First-principles data

crystal & space group & system & method & remark & formation enthalpy [eV/atom] & expt. \\
\hline
rhombohedral YLaI$_{6}$ & No. 146 & - & PBE+D3(BJ) & - & -1.79 & - \\
Ni4InSb & P-6m2 & - & LDA & doubtful: it includes the strain energy of another functional's geometry & -0.04 & - \\
Co4HfZrSiGe3 & Amm2 & - & PBEsol & - & -0.60 & - \\
Mn2Pt2SnSb & R3m & - & LAK & doubtful: it includes the strain energy of another functional's geometry & -0.57 & - \\
HfSi2O6 & C2 & - & MACE-MPA-0 (machine-learned potential) & - & -3.13 & - \\
orthorhombic PtGe & - & - & PBEsol & doubtful: it includes the strain energy of another functional's geometry & -0.50 & formation enthalpy -90.79 kJ/mol (direct synthesis calorimetry) \\
cubic Ti$_{2}$PbSrO$_{6}$ & No. 225 & - & RPBE & - & -2.55 & - \\
orthorhombic ordered SrHf$_{0.5}$Zr$_{0.5}$O$_{3}$ & No. 53 & - & PBE & doubtful: it includes the strain energy of another functional's geometry & -3.30 & - \\
hexagonal Mo$_{3}$TaS$_{8}$ & No. 187 & - & rVV10 & doubtful: it includes the strain energy of another functional's geometry & -1.00 & - \\
hexagonal AlI$_{3}$O$_{9}$ & No. 173 & - & r2SCAN+D3(BJ)-ATM & - & -0.98 & - \\
ilmenite-type ZnGeO$_{3}$ & - & - & SevenNet-0 (machine-learned potential) & - & -1.59 & - \\
tetragonal Si$_{2}$CGe & No. 122 & - & LAK & doubtful: it includes the strain energy of another functional's geometry & 0.20 & - \\
Mg4Ge2SnSiN8 & P1 & - & optB88-vdW & doubtful: it includes the strain energy of another functional's geometry & -0.82 & - \\
trigonal CdSiS$_{3}$ & No. 156 & - & PBE+D3(BJ) & - & -0.37 & - \\
monoclinic ordered GaAs$_{0.8}$Sb$_{0.2}$ & No. 8 & - & PET-MAD-S 1.6 (machine-learned potential) & - & -0.39 & - \\
hexagonal AlNbTiC & No. 186 & - & PET-MAD-S 1.6 (machine-learned potential) & - & -0.75 & - \\
orthorhombic PtHfGe$_{2}$ & No. 31 & - & r2SCAN+rVV10 & doubtful: it includes the strain energy of another functional's geometry & -0.54 & - \\
monoclinic ordered InTe$_{0.5}$Se$_{0.25}$S$_{0.25}$ & No. 6 & - & MACE-MPA-0+D3(BJ) (machine-learned potential) & - & -0.39 & - \\
MgZn4CdO6 & P3m1 & - & AM05 & doubtful: it includes the strain energy of another functional's geometry & -1.56 & - \\
tetradymite-type Sb2SeTe2 & R-3m & sheet, 1 layer & PET-OMat-S+D3(BJ) (machine-learned potential) & - & -0.12 & - \\
tetragonal ZnBi$_{2}$S$_{4}$ & No. 122 & - & PBE+D3 & - & -0.50 & - \\
trigonal In$_{2}$CS & No. 156 & - & PBEsol & - & 0.24 & - \\
PdNiGe2 & Pmc21 & - & r2SCAN & doubtful: it includes the strain energy of another functional's geometry & -0.33 & - \\
orthorhombic SiS$_{2}$ & - & - & PET-OMAD-S+D3(BJ) (machine-learned potential) & - & -0.76 & formation enthalpy -250.6 kJ/mol (298 K) \\